As2Te3 in Pnma by r2SCAN+rVV10 => density 5.83 g/cm³, energy above competing phases 19 meV/atom, cohesive energy 2.71 eV/atom [measured: As2Te3 (C2/m): density 6 g/cm³ (300 K), cohesive energy 2.64 eV per atom (heats of formation)]
tetragonal FeZr2, no spin by r2SCAN => volume 19 Å³ per atom [measured: FeZr2 (I4/mcm): volume 19.01 Å³/atom (diffraction)]
Ba4C2Hf2O7 in No. 51 by r2SCAN => formation energy -2.8 eV per atom
Zn3Ga6SnGe2As3P9 in Cm by PBEsol => net magnetic moment 0.0 μB per atom